{"compound": "CaSi2B2O8", "space_group": "No. 62", "method": "hybrid DFT (HSE06)", "theoretical Eg (direct) [eV]": 7.65}
{"compound": "lead hexaferrite", "space_group": "No. 194", "method": "r2SCANh", "E_form [eV atom⁻¹]": -1.8}
{"compound": "MnB4", "space_group": "P21/c", "method": "DFT-PBE", "μ_spin(Mn) [μ_B]": 0.00}
{"compound": "MAX-phase Ti2GaN", "method": "revTPSS", "c33 [GPa]": 301, "c44 [GPa]": 133, "c66 [GPa]": 120}
{"compound": "A15 V3Ir", "experiment": "Debye temperature = 460 K (A15)", "method": "hybrid DFT (HSE06)", "ΘD [K]": 527}
{"compound": "NbMn2", "space_group": "P63/mmc", "experiment": "formation enthalpy = -45.2 kJ/mol (at 298 K, by drop calorimetry)", "method": "rVV10", "E_form [eV atom⁻¹]": -0.2}
{"compound": "A15 Nb3Ge", "space_group": "Pm-3n", "experiment": "longitudinal speed of sound = 5.78 km/s (300 K), transverse speed of sound = 2.9 km/s (300 K), Debye temperature = 302 K", "method": "rev-vdW-DF2", "longitudinal sound speed [km/s]": 5.52, "shear wave velocity [km/s]": 2.66, "ΘD [K]": 347}
{"compound": "Hg2SO4", "space_group": "P2/c", "method": "hybrid DFT (HSE06)", "theoretical bandgap energy [eV]": 3.4}
{"compound": "wurtzite zinc sulfide", "system": "at the r2SCAN geometry", "experiment": "band gap = 3.91 eV (2H, 2 K, gap at Gamma)", "method": "QSGW with the vertex", "theoretical bandgap energy [eV]": 4.0}
{"compound": "thallium vanadium sulfide", "space_group": "No. 217", "method": "rev-vdW-DF2", "E_form [eV atom⁻¹]": -0.7}
{"compound": "alpha-cadmium sulfate", "space_group": "No. 31", "experiment": "volume = 12.12 Å³/atom (diffraction)", "method": "optB86b-vdW", "V/N [Å^3/atom]": 12}
{"compound": "zinc telluride", "space_group": "No. 216", "system": "at the r2SCAN+rVV10 geometry", "experiment": "band gap = 2.2 eV (cubic, 298 K)", "method": "r2SCANh", "theoretical Eg (direct) [eV]": 2.43}
{"compound": "defect chalcopyrite zinc thiogallate", "space_group": "No. 82", "method": "HSE06+D3", "V/N [Å^3/atom]": 20}
{"compound": "spinel nickel chromite", "space_group": "No. 227", "method": "r2SCANh", "polycrystalline shear modulus G [GPa]": 66.5, "aggregate Young's modulus [GPa]": 179, "Poisson's ratio (polycrystalline average)": 0.348}
{"compound": "Cr2AlC MAX phase", "space_group": "P63/mmc", "experiment": "longitudinal speed of sound = 8000 m/s (approximate, from two later studies), transverse speed of sound = 4770 m/s (211 MAX phase), Debye temperature = 644 K (211 MAX phase, from elastic constants)", "method": "RPBE", "longitudinal sound speed [km/s]": 7.97, "shear wave velocity [km/s]": 4.90, "ΘD [K]": 715}
{"compound": "B20 RuGe", "space_group": "No. 198", "method": "revTPSS", "E_form [eV atom⁻¹]": -0.4}
{"compound": "berndtite (tin disulfide)", "space_group": "No. 164", "method": "r2SCAN0", "highest zone-centre mode frequency (LO/TO splitting included) [cm^-1]": 374}
{"compound": "V2CAs", "space_group": "P63/mmc", "experiment": "Debye temperature = 444 K (211 MAX phase, calorimetric)", "method": "vdW-DF3-opt2", "longitudinal sound speed [km/s]": 7.45, "shear wave velocity [km/s]": 4.26, "ΘD [K]": 615}
{"compound": "BaGd2CuO5", "space_group": "Pnma", "method": "PBE0", "theoretical bandgap energy [eV]": 4.4}
{"compound": "rock-salt zirconium carbide", "experiment": "a = 4.698 Å (cubic)", "method": "DFT-PBE", "length of lattice vector a [Å]": 4.710}
{"compound": "SrMgSnSe4", "space_group": "No. 43", "method": "DFT (r2SCAN)", "theoretical Eg (direct) [eV]": 2.42}
{"compound": "wurtzite zinc oxide", "experiment": "highest zone-centre phonon = 552 cm⁻¹ (the silent B1 mode, at 10 K, by inelastic neutron scattering, on a single crystal)", "method": "PBEsol, harmonic, on the crystal relaxed again in that", "remark": "without LO-TO splitting", "maximum zone-center phonon frequency (no LO-TO splitting) [cm^-1]": 531}
{"compound": "Ce7Ni3", "space_group": "No. 186", "method": "revPBE+D3", "remark": "it relaxed far from the starting structure", "V/N [Å^3/atom]": 22}
{"compound": "CsCl-type cesium iodide", "experiment": "a = 4.57 Å (298 K)", "method": "B3LYP", "length of lattice vector a [Å]": 4.767}